First-principles data

ordered Hf0.5Zr0.5Se2 in Pc, no. 7, (010) biaxial strain, ε_∥ = +2%, ε_⊥ = 0 | PBE | theoretical minimum vertical band gap: 1.043 eV
ordered Mg0.5Zn0.5O in P-3m1, no. 164 | HSE06@PBE | theoretical minimum vertical band gap: 3.786 eV; vs measured: Mg0.5Zn0.5O (alloy, P63mc): band gap 4.5 eV (film)